When S substituting for Se in Hf4SnC2Se (P-6m2) (1 in 4) is calculated with DFT (r2SCAN), the substitution energy E_sub is -0.72 eV. When iridium at the ruthenium position (IrRu) in Rh2RuTa (P4/mmm) (1-in-8 replacement) is calculated with DFT (LDA), the electronic DOS in a window of about ±0.4 eV centered on the Fermi energy is 0.760 states/eV per atom. We ran r²SCAN+D3(BJ) on the TiZr2HfN4(010) surface (C2/m) (4.7 Å thick) and found that its vacuum work function is 3.16 eV. We ran DFT-PBEsol on beryllium at the indium position (BeIn) in InAgTe2 (I-42d) (1-in-8 replacement) (remark: doubtful) and found that its substitution energy E_sub is 0.48 eV. When iron at the rhodium position (FeRh) in Rh3Ti (P63/mmc) (1-in-18 replacement) is calculated with hybrid DFT (HSE06), the electronic DOS in a window of about ±0.4 eV centered on the Fermi energy is 0.569 states/eV per atom, the electron spin polarization in an energy window around EF is -0.41 %, the total spin magnetic moment of the cell is 3.474 Bohr magnetons and the largest atomic spin magnetic moment is 3.635 Bohr magnetons. We ran DFT-PBEsol on PdFeSb4 (P21/c) and found that its unit-cell edge length a is 6.267 Å, its lattice constant b is 6.359 Å, its cell length c is 6.396 Å, its crystal density is 8.483 g cm⁻³, its mean nearest-neighbor separation is 2.513 Å and its cell angle beta (conventional cell) is 94.23 degrees. When the TlF(010) surface (Pmmn) (8.9 Å thick) is calculated with WC, the E_vac − E_CBM is 2.28 eV. We ran HSEsol on a neutral missing silver atom (VAg) in a sheet of AgBrCl (36-atom supercell) (remark: doubtful: the run may have ended in a false, metastable or unconverged electronic or spin state) and found that its electronic DOS in a window of about ±0.4 eV centered on the Fermi energy is 0.568 states/eV per atom. When Pb8Au3AgCa4 (I-42m) is calculated with r²SCAN+SOC (remark: doubtful: it includes the strain energy of another functional's geometry), the enthalpy of mixing ΔH_mix from the P4/nmm end members CaAgPb2 and CaAuPb2 is -2.282 meV atom⁻¹. When the Ni5O8(100) surface (C2/m) (9.0 Å thick) is calculated with hybrid DFT (HSE06) (remark: not the ground state), the mean nearest-neighbor separation is 1.840 Å, the distance between the top and bottom atomic planes of the slab is 7.695 Å and the shortest interatomic distance is 1.824 Å. We ran DFT-PBEsol on ordered CuGa0.5Al1.5 (P-4m2) (remark: doubtful) and found that its electronic DOS in a window of about ±0.4 eV centered on the Fermi energy is 0.309 states/eV per atom. When a (100) surface slab of In5Hf2 (approx. thickness 10 Å, Mg instead of the outermost In) is calculated with DFT-PBEsol, the electronic DOS in a window of about ±0.2 eV centered on the Fermi energy is 0.762 states/eV per atom. We ran DFT-PBEsol on Rh5Y4Ca (P4/mmm) and found that its c33 is 151.7 GPa, its c44 is 38.52 GPa, its Poisson's ratio (Hill) is 0.342, its isotropic aggregate VP is 4.481 km/s, its S-wave velocity of the polycrystalline material is 2.197 km/s and its θD from the mean sound velocity is 273.6 K. When germanium at the phosphorus position (GeP) (site 2 of 5) in AlIn5P5Sb (P3m1) (1-in-15 replacement) is calculated with hybrid DFT (HSE06), the theoretical maximum gap around the Fermi energy is 0.529 eV and the theoretical energy gap between occupied and unoccupied states is 0.000 eV. When La6Te3SeS2 (C2/m) is calculated with PET-MAD-S 1.6 (machine-learned potential), the volume is 30.1 Å^3/atom. When a neutral molybdenum-on-palladium antisite defect (MoPd) (5-fold site) in Pd2MoGe3 (Pmc21) (24-atom supercell) is calculated with DFT (r2SCAN), the electronic DOS in a window of about ±0.4 eV centered on the Fermi energy is 0.395 states/eV per atom. We ran HSEsol on Nb2WSi6 (C222) and found that its compression modulus is 217 GPa. When Nb substituting for Hf in Cs2Ag2HfSe4 (C222) (1 in 4) is calculated with DFT (r2SCAN), the unit-cell edge length a is 6.334 Å, the lattice constant b is 14.49 Å, the cell length c is 6.306 Å, the ⟨dNN⟩ (dopant site, 4-fold coordination) is 2.493 Å and the volume change per atom is -0.218 %. When a neutral interstitial hydrogen atom (H_i) in AlIn4AgSe8 (P-42m) (28-atom supercell, elemental reference states) is calculated with hybrid DFT (HSE06) (remark: doubtful: it includes the strain energy of another functional's geometry), the formation energy E_f is 1.35 eV. We ran hybrid DFT (HSE06) on LaSeF (P63/mmc) and found that its theoretical electronic band gap is 2.66 eV. As measured, it has a band gap of 2.81 eV (powder, diffuse reflectance). When a (010) surface slab of Ge3O4 (slab thickness of about 12 Å) is calculated with DFT-PBEsol, the E_vac − E_CBM is 4.12 eV. When tellurium at the bromine position (TeBr) in Ca4N2BrI (R-3m) (1-in-4 replacement) is calculated with hybrid DFT (HSE06), the theoretical maximum gap around the Fermi energy is 3.211 eV and the theoretical energy gap between occupied and unoccupied states is 0.000 eV. We ran PET-OMat-S (machine-learned potential) on arsenic at the sulfur position (AsS) in CoNa2S2 (Ibam) (1-in-12 replacement) and found that its substitution energy E_sub is 1.35 eV. When copper at the magnesium position (CuMg) in Pt9YMg2 (P4/mmm) (1-in-4 replacement) is calculated with AM05, the electronic DOS in a window of about ±0.4 eV centered on the Fermi energy is 0.811 states/eV per atom.